First-principles data

[DFT-r2SCAN] B2 RuAl, at 6 GPa: unit-cell parameter a = 2.958 Å, density ρ = 8.219 g/cm3, ⟨dNN⟩ = 2.561 Å, shortest Al–neighbor distance in the first coordination shell = 2.561 Å, first-shell Al bond distance (max.) = 2.561 Å, (V − V0)/V0 = -2.519 %; vs measured: RuAl (Pm-3m) at ambient pressure: a = 2.992 Å (diffraction); RuAl (B2, Pm-3m) at ambient pressure: density 7.95 g/cm³
[AM05] Sc2YN3 (I4/mmm): DOS near EF (about ±0.2 eV) = 0.025 states/eV per atom
[DFT-PBEsol] Si-III: isotropic shear modulus μ (Hill approximation) = 60.53 GPa, Young's modulus (Voigt–Reuss–Hill average) = 148.4 GPa, energy difference ΔE with respect to the Cmcm phase = 26.13 meV atom⁻¹, ν (Hill average) = 0.226, Vickers hardness predicted by an empirical model = 9.141 GPa, polycrystalline longitudinal sound velocity = 8.123 km s⁻¹; vs measured: Si (Fd-3m): shear modulus 64 GPa (300 K), microindentation hardness 1150 kgf/mm²; Si (cubic, Fd-3m): longitudinal speed of sound 9 km/s; Si (diamond cubic, Fd-3m): Young's modulus 179 GPa (298 K), Poisson's ratio 0.28 (300 K, (100) orientation)
[PET-OMat-S (machine-learned potential)] AlB2-type YB2, +2.4% isotropic strain within the (0001) plane: lowest ω_opt(Γ) (< 0 if imaginary) = 343.5 cm⁻¹
[RPBE] rhombohedral ZrAl (R-3m): DOS near EF (about ±0.2 eV) = 0.879 states/eV per atom, Fermi-surface average of vF = 4.039 10⁵ m/s
[DFT-PBEsol] fcc Au: DOS near EF (about ±0.2 eV) = 0.284 states/eV per atom, Fermi-surface average of vF = 13.36 10⁵ m/s, isotropic shear modulus μ (Hill approximation) = 23.94 GPa, Young's modulus (Voigt–Reuss–Hill average) = 68.68 GPa, elastic constant C11 = 193.1 GPa, elastic constant C12 = 166.3 GPa; vs measured: shear modulus 27.6 GPa, Young's modulus 77 GPa (298 K, commercially pure), C11 186 GPa (single crystal, 298 K, adiabatic), C12 157 GPa (fcc)
[SevenNet-l3i5 (machine-learned potential)] tetragonal KLaRu2O6 (P4/mmm): bulk elastic modulus = 168 GPa
[PET-OMat-S+D3(BJ) (machine-learned potential)] rhombohedral Cd5S2Se2Te (R3m): cell volume per atom = 28.4 Å^3/atom
[PBE+D3] hexagonal BiTeCl (P63mc), +0.8% isotropic strain within the (0001) plane: theoretical min. direct gap = 1.172 eV; vs measured: BiTeCl (P63mc): band gap 0.77 eV (an absorption edge that doping may raise slightly, at 5 K, by infrared transmission, on thin flakes)
[DFT-PBEsol] orthorhombic YAlO3 (Imma): density ρ = 5.395 g/cm3, ⟨dNN⟩ = 1.955 Å, unit-cell parameter a = 5.195 Å, b = 7.412 Å, c-axis length = 5.239 Å, mean Y-site bond distance (CN = 12) = 2.629 Å; vs measured: YAlO3 (orthorhombic perovskite, Pnma): density 5.35 g/cm³
[HSE06@PBE] beta-LiGaO2: theoretical min. direct gap = 5.025 eV; vs measured: optical gap 5.6 eV (at an unstated temperature, on a sample made by ion exchange)
[DFT-r2SCAN] ScIn3N4 (Pm-3m): bulk elastic modulus = 192 GPa